HoB2C2 (P4/mbm): calculated and measured properties

Volume
- calculated, r2SCAN meta-GGA: 10.01 Å³/atom
- calculated, DFT (PBE): 10.09 Å³/atom
- measured: 10.09 Å³/atom (diffraction)